{"formula": "cubic BaZrO₃", "xc": "DFT-LDA", "remark": "without LO-TO splitting", "highest-frequency Γ mode without LO–TO splitting [cm-1]": 524, "observed": "highest zone-centre phonon 516 cm⁻¹ (cubic perovskite, single crystal, infrared reflectivity with Kramers-Kronig analysis)"}
{"formula": "ordered PbS₀.₅Se₀.₅", "case": "2D sheet, in-plane uniaxial ε = -2%, ⊥ shortest lattice translation", "xc": "DFT (PBE)", "remark": "without LO-TO splitting", "highest-frequency Γ mode without LO–TO splitting [cm-1]": 235}
{"formula": "CdI2-type MgI₂", "sg": "P3̄m1, #164", "case": "biaxially strained by +2.4% in the (0001) plane", "xc": "PBE+D3", "remark": "doubtful; without LO-TO splitting", "highest-frequency Γ mode without LO–TO splitting [cm-1]": 245}
{"formula": "anti-CdI2-type Ti2O", "sg": "P-3m1", "case": "-4.5% biaxial strain in the (0001) plane", "xc": "DFT (PBE)", "remark": "without LO-TO splitting", "highest-frequency Γ mode without LO–TO splitting [cm-1]": 508}
{"formula": "beta-PbO₂", "sg": "P4₂/mnm, #136", "case": "uniaxial strain ε = +1.6% along [110]", "xc": "DFT (PBE)", "remark": "without LO-TO splitting", "highest-frequency Γ mode without LO–TO splitting [cm-1]": 570, "observed": "unstrained PbO2 (P42/mnm): highest zone-centre phonon 653 cm⁻¹ (Raman)"}
{"formula": "KBiO₂", "sg": "R3̄m, #166", "xc": "DFT-LDA", "remark": "without LO-TO splitting", "highest-frequency Γ mode without LO–TO splitting [cm-1]": 406}
{"formula": "Rb₂Cu₂Cl₃Br₃", "sg": "Cm, #8", "xc": "PET-OMat-S (machine-learned potential)", "remark": "without LO-TO splitting", "highest-frequency Γ mode without LO–TO splitting [cm-1]": 274}
{"formula": "ordered Mg₀.₄Hg₀.₆O", "sg": "Imm2, #44", "xc": "SevenNet-l3i5 (machine-learned potential)", "remark": "without LO-TO splitting", "highest-frequency Γ mode without LO–TO splitting [cm-1]": 486}
{"formula": "BC8 Si", "xc": "DFT (PBEsol)", "remark": "without LO-TO splitting", "highest-frequency Γ mode without LO–TO splitting [cm-1]": 458, "observed": "Si (Fd-3m): highest zone-centre phonon 520.9 cm⁻¹ (Raman)"}
{"formula": "RuFeTe₂Se₂", "sg": "P2/m, #10", "case": "biaxially strained by +1.5% in the (100) plane", "xc": "DFT (PBE)", "remark": "doubtful; without LO-TO splitting", "highest-frequency Γ mode without LO–TO splitting [cm-1]": 277}
{"formula": "cubic AlSb", "case": "ε_biax = +3% in the (001) plane, all other strains zero", "xc": "SCAN", "remark": "without LO-TO splitting", "highest-frequency Γ mode without LO–TO splitting [cm-1]": 299, "observed": "unstrained AlSb (F-43m): highest zone-centre phonon 319 cm⁻¹ (infrared reststrahlen reflectivity)"}
{"formula": "Y₄O₃S₃", "sg": "P2/m, #10", "xc": "SevenNet-l3i5 (machine-learned potential)", "remark": "without LO-TO splitting", "highest-frequency Γ mode without LO–TO splitting [cm-1]": 450}
{"formula": "zincblende TaC", "xc": "PET-OMAD-S (machine-learned potential)", "remark": "without LO-TO splitting", "highest-frequency Γ mode without LO–TO splitting [cm-1]": 642}
{"formula": "ordered Mg₀.₅Cd₀.₅S", "sg": "R3m, #160", "xc": "DFT (PBEsol)", "remark": "without LO-TO splitting", "highest-frequency Γ mode without LO–TO splitting [cm-1]": 335}
{"formula": "4H-SiC", "sg": "P6₃mc, #186", "case": "uniaxial strain ε = -1% along [0001]", "xc": "DFT (PBEsol)", "remark": "without LO-TO splitting", "highest-frequency Γ mode without LO–TO splitting [cm-1]": 924, "observed": "unstrained SiC (3-layer polytype, F-43m): highest zone-centre phonon 795 cm⁻¹ (Raman)"}
{"formula": "Ba4HfSn3O12", "sg": "Im-3m", "xc": "SevenNet-0 (machine-learned potential)", "remark": "without LO-TO splitting", "highest-frequency Γ mode without LO–TO splitting [cm-1]": 714}